Formula & Space group & Case & Method & Result & experimental value \\
\hline
Ga$_3$AlP$_2$As$_2$ & Fmm2 & +1.5% biaxial strain in the (100) plane & HSE & calculated E$_g$ (direct) 1.986 eV; strain energy E$_s$ 4.939 meV per atom; average in-plane normal stress (+ tensile, − compressive) 2.530 GPa & - \\
KAgO$_2$ & Pmmm & -2% biaxial strain in the (001) plane & WC & calculated E$_g$ (direct) 1.329 eV & - \\
PbTaNO$_2$ & P4/mmm & - & SCAN & calculated E$_g$ (direct) 0.866 eV & - \\
Cd$_5$BeS$_5$Te & P3m1 & - & HSE & calculated E$_g$ (direct) 0.749 eV; directionally averaged hole effective mass (harmonic mean) 0.337 mₑ & - \\
Be$_2$F$_3$I & Cm & +1% uniaxial strain along [010] & r2SCAN+D3(BJ) & calculated E$_g$ (direct) 5.510 eV & - \\
Hf$_2$GeSiO$_8$ & P$\bar{4}$m2 & +1.5% biaxial strain in the (001) plane, other dimensions held & GW (G₀W₀@PBEsol) & calculated E$_g$ (direct) 5.104 eV & - \\
Ba$_2$Hg$_4$Si$_3$GeO$_{14}$ & Pm & - & HSE & calculated E$_g$ (direct) 2.582 eV & - \\
Ga$_2$TeSe & P6$_3$mc & -1.6% biaxial strain in the (0001) plane & HSE06@PBE & calculated E$_g$ (direct) 1.446 eV & GaTe0.5Se0.5 (alloy, monoclinic, C2/m): band gap 1.8 eV (nanostructure, photoluminescence) \\